RbMg4Sb3 in P4/mmm by hybrid DFT (HSE06) => formation enthalpy -0.6 eV atom⁻¹
monoclinic Mg2Y2Cu2As3P in Cm, no. 8 by hybrid DFT (HSE06) => formation enthalpy -1.0 eV atom⁻¹
rhombohedral V2AlC (vanadium aluminum carbide) in R3m, no. 160 by DFT-LDA (remark: doubtful: it includes the strain energy of another functional's geometry) => formation enthalpy -0.6 eV atom⁻¹; vs experiment: V2AlC (P63/mmc): formation enthalpy -188 kJ/mol (give or take 0.037, at 298 K, from a reaction's equilibrium temperature)
orthorhombic Cu2MnZrSe4 in Fmm2, no. 42 by optPBE-vdW => formation enthalpy -0.6 eV atom⁻¹
tetragonal V4Fe3Co3Al2 in I4/mmm, no. 139 by DFT (r2SCAN) (remark: doubtful) => formation enthalpy -0.2 eV atom⁻¹
trigonal Ba3Mg2Cu2As4 in P-3m1, no. 164 by DFT (r2SCAN) => formation enthalpy -1.0 eV atom⁻¹
trigonal Sr3YAl8 in P3m1, no. 156 by AM05 (remark: doubtful: it includes the strain energy of another functional's geometry) => formation enthalpy -0.3 eV atom⁻¹
Au5InF8 in I-4m2 by DFT (r2SCAN) => formation enthalpy -1.2 eV atom⁻¹
tetragonal Sb4BNAs4 in I-4, no. 82 by DFT (r2SCAN) => formation enthalpy 0.3 eV atom⁻¹
orthorhombic ZrTiS4 in Imma, no. 74 by hybrid DFT (HSE06) => formation enthalpy -1.6 eV atom⁻¹
rhombohedral GeSc2STe3 in R3m, no. 160 by mBEEF (remark: doubtful: it includes the strain energy of another functional's geometry) => formation enthalpy -1.1 eV atom⁻¹
orthorhombic NiSn4 in Fmmm, no. 69 by DFT (PBEsol) => formation enthalpy -0.1 eV atom⁻¹
tetragonal LuScV2O8 in I-4, no. 82 by r2SCAN+D3(BJ)-ATM => formation enthalpy -3.2 eV atom⁻¹
cubic TiTaNbIr in F-43m, no. 216 by r2SCAN+SOC => formation enthalpy -0.5 eV atom⁻¹
monoclinic AlB3NAs3 in Pm, no. 6 by hybrid DFT (HSE06) => formation enthalpy 0.2 eV atom⁻¹
tetragonal ZrTa7 in P4/mmm, no. 123 by PET-OMat-S (machine-learned potential) => formation enthalpy 0.1 eV atom⁻¹
trigonal SrSc2ZrO6 in P-3m1, no. 164 by rSCAN (remark: doubtful: it includes the strain energy of another functional's geometry) => formation enthalpy -3.6 eV atom⁻¹
CaZnPH in R-3m by DFT (r2SCAN) => formation enthalpy -0.8 eV atom⁻¹
trigonal HfPt3S8 in P-3m1, no. 164 by DFT-LDA (remark: doubtful: it includes the strain energy of another functional's geometry) => formation enthalpy -0.8 eV atom⁻¹
orthorhombic Ta4CuAg2 in Cmmm, no. 65 by PET-OMat-S (machine-learned potential) => formation enthalpy 0.3 eV atom⁻¹
triclinic ZnTiO3 (zinc metatitanate) in P-1, no. 2 by optB88-vdW => formation enthalpy -2.5 eV atom⁻¹; vs experiment: ZnTiO3 (R-3): formation enthalpy -309.1 kcal/mol (298 K)
rhombohedral In3Al2Sb2As3 in R3m, no. 160 by r2SCAN+SOC (remark: doubtful: it includes the strain energy of another functional's geometry) => formation enthalpy -0.3 eV atom⁻¹
monoclinic RbK4F5 in C2/m, no. 12 by r2SCAN+rVV10 => formation enthalpy -3.0 eV atom⁻¹
orthorhombic CaTiN2 in Pmmn, no. 59 by DFT (r2SCAN) => formation enthalpy -1.7 eV atom⁻¹